Simulation summary

r2SCAN gives Ag2CuSbTe4 (I-42m) a volume per atom of 31.3 A^3/atom.
HSE06 predicts that O$_8$Pb$_5$Sn$_3$ (Cm, No. 8) has a volume per atom of 20.0 A^3/atom.
r2SCAN gives Rh$_5$Sn$_3$ (Cmmm, No. 65) a volume per atom of 16.0 A^3/atom.
r2SCAN predicts that GaMn$_2$Ta (P4/mmm, No. 123) (remark: doubtful: the run may have ended in a false, metastable or unconverged electronic or spin state) has a volume per atom of 13.9 A^3/atom.
PBEsol predicts that M'-LuO$_4$Ta (P2/c, No. 13) (+2% isotropic strain within the (100) plane) has a volume per atom of 12.1 A^3/atom. In the lab, unstrained LuO4Ta (P2/c) shows a volume of 11.92 Å³/atom (diffraction).
LDA gives BaHgNaSb (F-43m, No. 216) a volume per atom of 29.8 A^3/atom.
PBEsol predicts that FrHg$_3$K$_2$Sb$_2$ (R-3m, No. 166) has a volume per atom of 33.0 A^3/atom.
HSEsol+SOC predicts that AlCr$_4$ (I4/m, No. 87) has a volume per atom of 11.4 A^3/atom.
AM05 predicts that FeMnNbSc (P4$_2$/mmc, No. 131) has a volume per atom of 14.1 A^3/atom.
r2SCAN predicts that Hf2ZrVN4 (Pmmm) has a volume per atom of 11.3 A^3/atom.
r²SCAN+D3(BJ) gives C$_{26}$H$_{16}$O$_2$ (P2/c, No. 13) a volume per atom of 9.3 A^3/atom.
r2SCAN predicts that KLi3S2 (R-3m) has a volume per atom of 18.5 A^3/atom.